{"compound": "ordered Sn₀.₀₆₂₅Ge₀.₉₃₇₅", "space_group": "Amm2", "method": "HSE06", "theoretical widest gap near the Fermi level [eV]": 0.499, "theoretical gap between filled and empty levels [eV]": 0.499}
{"compound": "SrLaCo₂O₅", "space_group": "P4/mmm", "method": "r²SCAN+rVV10", "density of states within about 0.4 eV of the Fermi level [states/eV per atom]": 0.493, "spin polarisation near the Fermi level [%]": -67.08, "largest spin moment on one atom [μB]": 2.402}
{"compound": "(100)-oriented Sc₂Ga₃AlN₆ surface", "space_group": "C2/m", "system": "9.1 Å slab", "method": "r2SCAN", "surface energy [J/m²]": 2.21}
{"compound": "KLiZnO₂", "space_group": "C2/m", "system": "Fe dopant on a Zn site (Fe_Zn), substituted fraction x = 1/6", "method": "PBEsol", "substitution energy [eV]": 1.45}
{"compound": "HfZrMoO₆", "space_group": "Cm", "method": "HSE06", "magnetic moment [μB per atom]": 0.22}
{"compound": "PtSSe", "space_group": "C2/m", "method": "r²SCAN+D3(BJ)", "volume [Å³ per atom]": 20.0}
{"compound": "(001)-oriented CeTeCl surface", "space_group": "P4/nmm", "system": "8.1 Å slab", "method": "LDA", "remark": "doubtful: it includes the strain energy of another functional's geometry", "surface energy [J/m²]": 0.54}
{"compound": "MnFe₄Co", "space_group": "P3m1", "system": "neutral Mn on the Fe site (Mn_Fe) (next to 3 Co, 6 Fe and 3 Mn), 54-atom supercell, elemental reference states", "method": "r2SCAN", "formation energy [eV]": -0.25}
{"compound": "(001)-oriented LaBiO₄ surface", "space_group": "C2/c", "system": "6.2 Å slab", "method": "HSE06", "theoretical band gap [eV]": 2.36}
{"compound": "(100)-oriented ordered PdSe₀.₅S₁.₅ surface", "space_group": "P2₁", "system": "11.5 Å slab", "method": "MS-PBEl", "electron affinity [eV]": 4.41}
{"compound": "M'-YTaO4", "space_group": "P2/c", "method": "r2SCAN", "lattice constant a [Å]": 5.121, "lattice constant b [Å]": 5.466, "lattice constant c [Å]": 5.311, "β of the conventional cell [°]": 96.45, "measured": "a = 5.109, c = 5.296 Å (powder, synchrotron X-ray diffraction, on the paper's own axes)"}
{"compound": "Au₃SnSb₂", "space_group": "I4/mmm", "system": "Bi dopant on a Sn site (Bi_Sn), substituted fraction x = 1/5", "method": "PBEsol+D3(BJ)", "density of states within about 0.4 eV of the Fermi level [states/eV per atom]": 0.416}
{"compound": "CaPtGe", "space_group": "Imm2", "method": "PET-OMAD-S (machine-learned potential)", "shear modulus (Hill average) [GPa]": 41.33, "Young's modulus (Hill average) [GPa]": 107.9, "Poisson's ratio (Hill average)": 0.305, "longitudinal speed of sound in a polycrystal [km/s]": 4.093, "transverse speed of sound in a polycrystal [km/s]": 2.168, "elastic Debye temperature [K]": 268.6}
{"compound": "HgTe", "space_group": "F-43m", "system": "Co substituting for Hg, 1 in 16", "method": "r2SCAN", "substitution energy [eV]": 0.45}
{"compound": "Nb3MoCN2", "space_group": "Immm", "system": "(100) surface, 10.9 Å film", "method": "HSE06", "work function [eV]": 3.29}
{"compound": "TaNiGa", "space_group": "F-43m", "system": "neutral Ta-on-Ga antisite, 24-atom cell", "method": "PBEsol", "remark": "doubtful: the moment doesn't fit the electron count, so bands are partly filled on this k-mesh", "net spin moment of the cell [μB]": 1.656, "largest spin moment on one atom [μB]": 0.421}